Computed values

r2SCAN+D3(BJ)-ATM gives a (001)-oriented AlTaO₄ surface (C2/m) (12.3 Å thick layer) a conduction band minimum below the vacuum level of 2.76 eV.

PET-MAD-S 1.6+D3(BJ) (machine-learned potential) predicts that a freestanding sheet of BiSbSeTe₂ (R3m) (3 ML) has a cleavage energy E_cl of 0.36 J m-2.

PBEsol gives the (101̄0) surface plane of lonsdaleite (C) (slab thickness 4.3 Å, H-passivated) a surface energy γ relative to the bulk crystal and gas-phase H₂ of -0.644 J m-2.

PBEsol predicts that the (11-20) surface of SiGe (R-3m) (7.9 Å film, hydrogen-capped) has an E_vac − E_VBM of 4.56 eV.

PET-OMat-S (machine-learned potential) gives the (110) surface of AlFe2Si (Fm-3m) (3.9 Å film) a surface energy γ of 1.83 J m-2.

HSE06@PBE predicts that a (101̄0)-oriented 2H-SiC surface (P6₃mc) (slab thickness 10.7 Å, H-passivated) has an E_vac − E_VBM of 5.57 eV.

r²SCAN predicts that SrGaAl₂As (P3m1) has a cell volume per atom of 23.4 Å3/atom.

LDA gives LiNbS3 (R-3) a harmonic average of the effective mass of holes over crystal directions of 0.803 mₑ.

HSE06@PBE predicts that a (100)-oriented CsCNO surface (Pnma) (7.8 Å thick layer) has a conduction band minimum below the vacuum level of 1.02 eV.

PBEsol gives a freestanding sheet of Zn₃Si₂GeS₉ an E_f of -0.49 eV atom⁻¹.

PBE0@PBE gives a (110)-oriented zincblende CdTe surface (F4̄3m) (7.0 Å thick layer) an E_vac − E_VBM of 6.13 eV. Experiment gives it an ionisation energy of 5.8 eV ((110) face).

HSE06 predicts that the C_N defect in willemite-II Si₃N₄ (1/16 substitution) (remark: doubtful) has a computed largest gap near E_F of 2.424 eV. In the lab, undoped Si3N4 (amorphous) shows a band gap of 5.0 eV (298 K).

EAM (force field) predicts that a (311)-oriented fcc Au surface (3.7 Å thick layer) has a surface energy γ of 1.88 J m-2. When Au (Fm-3m) is measured, the mean surface energy is 1.39 J/m² (polycrystal).

LDA predicts that epsilon-Au₃In has a length of lattice vector a of 4.678 angstrom, a b-axis lattice constant of 5.871 angstrom, a lattice parameter c of 5.114 angstrom, a calculated density of 16.69 g/cm^3, a mean NN distance of 2.884 angstrom and a minimum distance between any two atoms of 2.881 angstrom. When Au3In (Pmmn) is measured, a = 4.746, b = 5.864, c = 5.168 Å (diffraction, on the paper's own axes).

LDA gives the Si_P defect (next to 3 Ga and 1 In) in CuPt-ordered In₀.₅Ga₀.₅P (R3m) (biaxial ε_∥ = +1.5% in (0001) ({111} in cubic indices), 1/14 substitution) (remark: doubtful: it includes the strain energy of another functional's geometry) an energy of substitution of 1.51 eV.

r²SCAN predicts that ordered Hf₀.₂₅Zr₀.₇₅SiSe₀.₅S₀.₅ (I4mm) has an enthalpy of mixing ΔH_mix from the P4mm end members Zr₂Si₂SeS and Hf₂Si₂SeS of 0.095 meV per atom.

PBE gives Mn₃FeCo₄P₄ (Pm) (remark: doubtful: it includes the strain energy of another functional's geometry) an enthalpy of mixing ΔH_mix from the Pnma end members MnCoP and FeCoP of 3.177 meV per atom.

Stillinger-Weber (force field) predicts that ordered HgSe₀.₄Te₀.₆ (R3m) has a lowest optical-branch frequency at the BZ center (negative for an imaginary mode) of 22.41 1/cm.

r²SCAN predicts that SnGeSi2O8 (Imm2) has an average distance from Ge to its 6 nearest neighbors of 1.896 angstrom.

PBE+D3 predicts that a freestanding sheet of In₂GaSe₂S (Cm) (1 monolayer) has a computed smallest valence-to-conduction band gap at the same k-point of 1.652 eV.

PBE predicts that the Fe_Co defect (next to 9 Co and 3 Ni) in Co₃Ni₂Cu (P3̄m1) (doped with 16.7% iron) has a length of lattice vector a of 2.500 angstrom, a lattice parameter c of 12.30 angstrom, a mean dopant–neighbour distance over the 12 closest atoms of 2.511 angstrom and a relative change in mean atomic volume of 0.698 %.

r²SCAN predicts that beta-tin-type InSb (I4̄m2) has a DOS(E_F) of 0.386 states/eV per atom and an average band velocity magnitude at E_F of 12.35 10⁵ m/s.

HSE06@PBE gives the N_O defect in rutile GeO₂ (P4₂/mnm) (1/16 substitution) a computed occupied-unoccupied gap of 2.749 eV, a total spin moment per cell of 1 Bohr magnetons and a maximum site-projected spin moment of 0.301 Bohr magnetons.

PBEsol predicts that a (112̄0)-oriented Ga₂AlBAs₄ surface (P3m1) (5.8 Å thick layer) has a computed smallest valence-to-conduction band gap at the same k-point of 0.306 eV.

PBEsol gives NaYSeS (Cm) a cell volume per atom of 23.5 Å3/atom.

PBE predicts that a (112̄0)-oriented PbSnSSe surface (R3m) (10.7 Å thick layer) has an E_vac − E_VBM of 4.40 eV.

PBE predicts that a (001)-oriented α-cristobalite SiO₂ surface (P4₃2₁2) (7.0 Å thick layer) (remark: doubtful: it includes the strain energy of another functional's geometry) has a surface energy γ of 1.89 J m-2. In the lab, SiO2 (phase not stated) shows a mean surface energy of 0.3 J/m².

PBEsol predicts that the (001) surface of TiGeSi (C2/c) (6.5 Å film) has a mean NN distance of 2.572 angstrom, a film thickness (nucleus to nucleus) of 4.659 angstrom and a minimum distance between any two atoms of 2.487 angstrom.

HSE06 predicts that a (001)-oriented PtSnS surface (P2₁3) (9.2 Å thick layer) has an E_vac − E_VBM of 5.50 eV.

LDA gives BiNbO₄ (Pmn2₁) (remark: doubtful) an electron band mass of 1.02 mₑ.

LDA gives P substituting for C (site 3 of 5) in Ti2NbTa2C5 (R3m) (5% P) a density of states N(E) averaged over approximately E_F ± 0.4 eV of 0.316 states/eV per atom.

PBEsol gives the neutral v_W defect in WNi (P4/mmm) (32-atom supercell, W-rich conditions) a defect formation enthalpy ΔH_f of 1.96 eV.